Task: estimate the DFT (r2SCAN) result for a neutral oxygen-site vacancy (site 7 of 8) in monoclinic SnGeSi2O8 (Pm) (48-atom cell, from the pure elements).
Answer: formation energy 3.67 eV

Task: estimate the DFT (PBEsol) result for ScGa3Al2N6 (Cm).
Answer: bulk modulus 182 GPa

Task: estimate the DFT (r2SCAN) result for a scandium atom occupying a zirconium lattice site (6-fold site) in hexagonal Mo2Zr2C3Si (P6_3mc) (8.33% Sc).
Answer: density of states within about 0.4 eV of the Fermi level 0.362 states/eV per atom

Q: What does DFT (r2SCAN) give for an arsenic atom occupying a sulfur lattice site (site 2 of 2) in tetragonal Hg5S4Te (I-4m2) (25% As)?
A: The lattice constant a is 4.216 Å, the lattice constant c is 31.82 Å, the mean distance from the doped site to its 4 nearest neighbours is 2.606 Å and the change in volume per atom is 1.320 %.

Q: What does RPBE give for MnFe2Co (P4mm) (remark: doubtful: it includes the strain energy of another functional's geometry)?
A: The formation energy is 0.04 eV/atom.

Task: estimate the r2SCAN+D3(BJ) result for a sheet of monoclinic MoWS2Te2 (Cm) (1 layer).
Answer: mean distance to the nearest neighbour 2.503 Å, height between the outermost atoms 3.683 Å, lattice constant a 3.364 Å and lattice constant b 5.767 Å

Q: What does r2SCAN+rVV10 give for a (010) slab of orthorhombic MoW (Cmmm) (4.5 Å film)?
A: The density of states within about 0.2 eV of the Fermi level is 0.929 states/eV per atom.

In the lab, ZrTiO4 (Pbcn) shows a formation enthalpy of -2024.1 kJ/mol (298 K).
Task: estimate the DFT (PBE) result for monoclinic zirconium titanate (ZrTiO4) (C2/m).
Answer: formation energy -3.22 eV/atom

Q: What does rev-vdW-DF2 give for a (111) slab of L12 Pd3Lu (4.6 Å film) (remark: doubtful: it includes the strain energy of another functional's geometry)?
A: The surface energy is 1.70 J/m2.

Q: What does DFT (r2SCAN) give for a neutral nitrogen-site vacancy (site 5 of 8) in monoclinic SiGe5N8 (Pm) (28-atom cell)?
A: The mean outward shift of the defect site's first shell of neighbours is -0.112 Å and the largest shift of a host atom is 0.161 Å.

Task: estimate the PET-OMat-S (machine-learned potential) result for neutral arsenic on the nickel site in tetragonal NiRhAs (P4/nmm) (24-atom cell, from the pure elements).
Answer: formation energy 3.25 eV

Task: estimate the DFT (PBEsol) result for a (100) slab of tetragonal Al4CuRh (I422) (12.0 Å film).
Answer: mean distance to the nearest neighbour 2.492 Å, distance between the film's outermost nuclei 10.48 Å and shortest distance between two atoms 2.451 Å

Q: What does DFT (r2SCAN) give for triclinic Al3Ga2InAs4P2 (P1) (remark: doubtful: it includes the strain energy of another functional's geometry)?
A: The formation energy is -0.55 eV/atom.

Task: estimate the DFT (PBE) result for orthorhombic InAl3PAs2Sb (Pmm2).
Answer: formation energy -0.35 eV/atom

Task: estimate the DFT (PBEsol) result for a neutral O vacancy (next to 1 Ge) in HfGeZrTiO8 (C2) (24-atom cell, from the pure elements) (remark: doubtful: it relaxed to a cell whose proportions differ from the given one's by over 8%).
Answer: formation energy 3.97 eV

Q: What does DFT (PBEsol) give for alpha-quartz germanium dioxide?
A: The electron effective mass is 0.40 m_e.

Task: estimate the r2SCAN+SOC result for orthorhombic W3V (Cmmm) (remark: doubtful: it includes the strain energy of another functional's geometry).
Answer: formation energy -0.05 eV/atom

Q: What does vdW-DF give for a bromine atom occupying a tellurium lattice site (next to 3 W) in trigonal VWS2Te2 (P3m1) (12.5% Br)?
A: The density of states within about 0.4 eV of the Fermi level is 0.448 states/eV per atom, the spin polarisation near the Fermi level is -14.16 %, the net spin moment of the cell is 2.04 μB and the largest spin moment on one atom is 0.491 μB.

Task: estimate the DFT (PBE) result for tetragonal NbTa3C4 (P4/mmm).
Answer: volume 11.2 Å³/atom

Task: estimate the DFT (PBEsol) result for a (110) slab of cubic PtMnSb (F-43m) (4.3 Å film).
Answer: mean distance to the nearest neighbour 2.539 Å, distance between the film's outermost nuclei 2.509 Å and shortest distance between two atoms 2.486 Å

Task: estimate the revPBE+D3(BJ) result for a bismuth atom occupying a tin lattice site in stannite-type SnHgCu2S4 (1 in 4) (remark: doubtful).
Answer: net spin moment of the cell 0.071 μB and largest spin moment on one atom 0.006 μB

Q: What does SevenNet-l3i5 (machine-learned potential) give for a (100) slab of orthorhombic Al2GaCa3Sb (Imm2) (8.6 Å film)?
A: The surface energy is 0.58 J/m2.

Q: What does HSE06@PBE give for tetragonal SrBaO2 (P4/mmm)?
A: The calculated smallest direct gap is 3.864 eV.

Task: estimate the r2SCAN+D3(BJ) result for a sheet of Pd3P2S8 (P-3m1) (1 layer).
Answer: mean distance to the nearest neighbour 2.098 Å, height between the outermost atoms 8.660 Å and lattice constant a 6.824 Å

Task: estimate the DFT (PBEsol) result for Al substituting for Si (3-fold site) in SiSn (Ama2) (1 in 16).
Answer: substitution energy -0.28 eV

Task: estimate the DFT (PBEsol) result for a neutral nitrogen-site vacancy (site 4 of 8) in monoclinic C3Si3N8 (Pm) (42-atom cell) (remark: doubtful: the moment doesn't fit the electron count, so bands are partly filled on this k-mesh).
Answer: calculated widest gap near the Fermi level 0.376 eV and calculated gap between filled and empty levels 0.000 eV

Task: estimate the DFT (PBE) result for tetragonal Rb2FBr (P4/mbm).
Answer: volume 32.4 Å³/atom

Q: What does PBE+D3(BJ) give for trigonal Pt3VSe8 (P-3m1)?
A: The volume is 20.0 Å³/atom.

Task: estimate the PET-OMAD-S (machine-learned potential) result for orthorhombic Sn2Pt3PdTi4Si2 (Cmm2).
Answer: shear modulus (Hill average) 61.88 GPa, Young's modulus (Hill average) 163.4 GPa, highest zone-centre vibration of the computed cell 342.7 cm⁻¹, energy of mixing from Ti4PdPt3Sn4 and Ti4PdPt3Si4 in the P-43m structure 18.73 meV/atom, Poisson's ratio (Hill average) 0.320 and longitudinal speed of sound in a polycrystal 5.072 km/s

Measurements on ZrTe (P63/mmc) find a = 3.962, c = 6.693 Å (diffraction).
Task: estimate the DFT (PBEsol) result for NiAs-type zirconium monotelluride.
Answer: lattice constant a 3.690 Å, lattice constant c 7.864 Å, density 7.835 g/cm³, mean distance to the nearest neighbour 2.899 Å and shortest distance between two atoms 2.899 Å

Task: estimate the DFT (LDA) result for a (100) slab of orthorhombic PbMg (Pmma) (10.7 Å film).
Answer: work function 3.69 eV

Q: What does PET-OMAD-S (machine-learned potential) give for a sheet of Sc4Se2Te3S?
A: The energy of mixing from Sc2SeTe2 and Sc2SeS2 as such sheets is 28.12 meV/atom.